First-principles data

We ran Boltzmann equation in the hybrid HSE06+D3 on NiHfBr6 (space group R3, No. 146) (temperature: 300) (remark: without scattering by spins) and found that its orientationally averaged κph at T = 300 K from the BTE with HSE06 force constants is 1.48 W/(m K), its smallest principal value of the lattice thermal conductivity tensor at 300 K (HSE06) is 0.60 W/(m K) and its maximum-to-minimum directional phonon thermal conductivity ratio at 300 K from HSE06 is 3.16.
We ran Boltzmann equation in the hybrid HSE06 on Hf2MoO6 (space group P-1, No. 2) (temperature: 300) (remark: without scattering by spins) and found that its orientationally averaged κph at T = 300 K from the BTE with HSE06 force constants is 18.77 W/(m K), its lattice contribution to the thermal conductivity at 300 K, minimized over direction (Boltzmann equation, HSE06 hybrid functional) is 14.17 W/(m K) and its κL anisotropy (max/min) at 300 K from the HSE06 phonon BTE is 1.73.
We ran Boltzmann equation in the hybrid HSE06+D3 on AlSiSe3 (space group R-3, No. 148) (temperature: 300, grain: 20) (remark: relaxed again to a c axis 7% shorter than its try's) and found that its orientationally averaged κph at T = 300 K from the BTE with HSE06 force constants is 10.28 W/(m K), its lattice contribution to the thermal conductivity at 300 K, minimized over direction (Boltzmann equation, HSE06 hybrid functional) is 2.44 W/(m K), its κL anisotropy (max/min) at 300 K from the HSE06 phonon BTE is 5.83, its mean relative phonon linewidth at 300 K (BTE, HSE06) is 1.33 %, its wave-like tunneling fraction of κL at 300 K from the Boltzmann transport equation with HSE06 is 1.72 % and its HSE06 mean lattice thermal conductivity κ_lat at 300 K including boundary scattering in 20 nm grains is 3.21 W/(m K).
In experiments on RuAs2 (Pnnm), the thermal conductivity is 16 W/(m K) (polycrystal, 295 K, laser flash). We ran Boltzmann equation in the hybrid HSE06 on marcasite-type RuAs2 (temperature: 300) and found that its orientationally averaged κph at T = 300 K from the BTE with HSE06 force constants is 42.28 W/(m K), its lattice contribution to the thermal conductivity at 300 K, minimized over direction (Boltzmann equation, HSE06 hybrid functional) is 38.59 W/(m K), its κL anisotropy (max/min) at 300 K from the HSE06 phonon BTE is 1.26, its mean relative phonon linewidth at 300 K (BTE, HSE06) is 0.23 % and its wave-like tunneling fraction of κL at 300 K from the Boltzmann transport equation with HSE06 is 0.22 %.
Experimentally, MgSiN2 (Pna21) has a thermal conductivity of 23 W/(m K) (polycrystal, 300 K). When orthorhombic MgSiN2 (temperature: 300, grain: 1000) is calculated with Boltzmann equation in the hybrid HSE06, the orientationally averaged κph at T = 300 K from the BTE with HSE06 force constants is 58.52 W/(m K), the lattice contribution to the thermal conductivity at 300 K, minimized over direction (Boltzmann equation, HSE06 hybrid functional) is 53.63 W/(m K), the κL anisotropy (max/min) at 300 K from the HSE06 phonon BTE is 1.14, the mean relative phonon linewidth at 300 K (BTE, HSE06) is 0.42 %, the wave-like tunneling fraction of κL at 300 K from the Boltzmann transport equation with HSE06 is 0.54 % and the direction-averaged κL for 1000 nm grains at 300 K from the HSE06 phonon BTE is 43.89 W/(m K).
Measurements on CuAlTe2 (I-42d) find a thermal conductivity of 0.032 W/(cm K) (chalcopyrite). When chalcopyrite CuAlTe2 (temperature: 300) is calculated with Boltzmann equation in the hybrid HSE06, the orientationally averaged κph at T = 300 K from the BTE with HSE06 force constants is 8.38 W/(m K), the lattice contribution to the thermal conductivity at 300 K, minimized over direction (Boltzmann equation, HSE06 hybrid functional) is 8.33 W/(m K), the κL anisotropy (max/min) at 300 K from the HSE06 phonon BTE is 1.02, the mean relative phonon linewidth at 300 K (BTE, HSE06) is 1.09 % and the wave-like tunneling fraction of κL at 300 K from the Boltzmann transport equation with HSE06 is 1.25 %.
We ran Boltzmann equation in the hybrid HSE06 on CdRh2O4 (space group Fd-3m, No. 227) (temperature: 300) and found that its orientationally averaged κph at T = 300 K from the BTE with HSE06 force constants is 31.64 W/(m K), its lattice contribution to the thermal conductivity at 300 K, minimized over direction (Boltzmann equation, HSE06 hybrid functional) is 31.64 W/(m K), its κL anisotropy (max/min) at 300 K from the HSE06 phonon BTE is 1.00, its mean relative phonon linewidth at 300 K (BTE, HSE06) is 0.40 % and its wave-like tunneling fraction of κL at 300 K from the Boltzmann transport equation with HSE06 is 2.00 %.
When Ag2GaAlS4 (space group I-4) (temperature: 300) is calculated with Boltzmann equation in the hybrid HSE06, the orientationally averaged κph at T = 300 K from the BTE with HSE06 force constants is 1.30 W/(m K), the lattice contribution to the thermal conductivity at 300 K, minimized over direction (Boltzmann equation, HSE06 hybrid functional) is 1.13 W/(m K), the κL anisotropy (max/min) at 300 K from the HSE06 phonon BTE is 1.22, the mean relative phonon linewidth at 300 K (BTE, HSE06) is 3.60 % and the wave-like tunneling fraction of κL at 300 K from the Boltzmann transport equation with HSE06 is 9.00 %.
We ran Boltzmann equation in the hybrid HSE06 on AgZn2AlO4 (space group I-42m) (temperature: 300) and found that its orientationally averaged κph at T = 300 K from the BTE with HSE06 force constants is 5.82 W/(m K), its lattice contribution to the thermal conductivity at 300 K, minimized over direction (Boltzmann equation, HSE06 hybrid functional) is 5.13 W/(m K), its κL anisotropy (max/min) at 300 K from the HSE06 phonon BTE is 1.20, its mean relative phonon linewidth at 300 K (BTE, HSE06) is 2.12 % and its wave-like tunneling fraction of κL at 300 K from the Boltzmann transport equation with HSE06 is 3.41 %.
When Ca3MoN4 (space group Pmn21) (temperature: 300) is calculated with Boltzmann equation in the hybrid HSE06, the orientationally averaged κph at T = 300 K from the BTE with HSE06 force constants is 9.77 W/(m K), the lattice contribution to the thermal conductivity at 300 K, minimized over direction (Boltzmann equation, HSE06 hybrid functional) is 7.16 W/(m K), the κL anisotropy (max/min) at 300 K from the HSE06 phonon BTE is 1.74, the mean relative phonon linewidth at 300 K (BTE, HSE06) is 1.68 % and the wave-like tunneling fraction of κL at 300 K from the Boltzmann transport equation with HSE06 is 3.43 %.
We ran Boltzmann equation in the hybrid HSE06+D3 on VOCl (space group Pmmn, No. 59) (temperature: 300) (remark: without scattering by spins) and found that its orientationally averaged κph at T = 300 K from the BTE with HSE06 force constants is 17.67 W/(m K), its lattice contribution to the thermal conductivity at 300 K, minimized over direction (Boltzmann equation, HSE06 hybrid functional) is 2.46 W/(m K) and its κL anisotropy (max/min) at 300 K from the HSE06 phonon BTE is 10.86.
We ran Boltzmann equation in the hybrid HSE06 on Ag2BeSnSe4 (space group I-4) (temperature: 300) and found that its orientationally averaged κph at T = 300 K from the BTE with HSE06 force constants is 1.30 W/(m K), its lattice contribution to the thermal conductivity at 300 K, minimized over direction (Boltzmann equation, HSE06 hybrid functional) is 1.22 W/(m K), its κL anisotropy (max/min) at 300 K from the HSE06 phonon BTE is 1.10, its mean relative phonon linewidth at 300 K (BTE, HSE06) is 3.83 % and its wave-like tunneling fraction of κL at 300 K from the Boltzmann transport equation with HSE06 is 7.50 %.
When Ni2Mn3O8 (space group C2/m) (temperature: 300) is calculated with Boltzmann equation in the hybrid HSE06 (remark: without scattering by spins), the orientationally averaged κph at T = 300 K from the BTE with HSE06 force constants is 25.70 W/(m K), the lattice contribution to the thermal conductivity at 300 K, minimized over direction (Boltzmann equation, HSE06 hybrid functional) is 16.15 W/(m K) and the κL anisotropy (max/min) at 300 K from the HSE06 phonon BTE is 1.95.
When MgPdTe (space group F-43m, No. 216) (temperature: 300) is calculated with Boltzmann equation in the hybrid HSE06 (remark: without scattering by electrons; metallic, and in good metals electrons carry most of the heat; the lattice part leaves out scattering by electrons, so may be too high), the orientationally averaged κph at T = 300 K from the BTE with HSE06 force constants is 4.89 W/(m K), the lattice contribution to the thermal conductivity at 300 K, minimized over direction (Boltzmann equation, HSE06 hybrid functional) is 4.89 W/(m K) and the κL anisotropy (max/min) at 300 K from the HSE06 phonon BTE is 1.00.
We ran Boltzmann equation in the hybrid HSE06 on Cu2ZrSe3 (space group C2/m, No. 12) (temperature: 300) and found that its orientationally averaged κph at T = 300 K from the BTE with HSE06 force constants is 1.07 W/(m K), its lattice contribution to the thermal conductivity at 300 K, minimized over direction (Boltzmann equation, HSE06 hybrid functional) is 0.66 W/(m K), its κL anisotropy (max/min) at 300 K from the HSE06 phonon BTE is 2.06, its mean relative phonon linewidth at 300 K (BTE, HSE06) is 6.10 % and its wave-like tunneling fraction of κL at 300 K from the Boltzmann transport equation with HSE06 is 16.20 %.
When pyroxene-type BiGaO3 (temperature: 300) is calculated with Boltzmann equation in the hybrid HSE06, the orientationally averaged κph at T = 300 K from the BTE with HSE06 force constants is 2.90 W/(m K), the lattice contribution to the thermal conductivity at 300 K, minimized over direction (Boltzmann equation, HSE06 hybrid functional) is 1.66 W/(m K), the κL anisotropy (max/min) at 300 K from the HSE06 phonon BTE is 2.61, the mean relative phonon linewidth at 300 K (BTE, HSE06) is 2.75 % and the wave-like tunneling fraction of κL at 300 K from the Boltzmann transport equation with HSE06 is 16.05 %.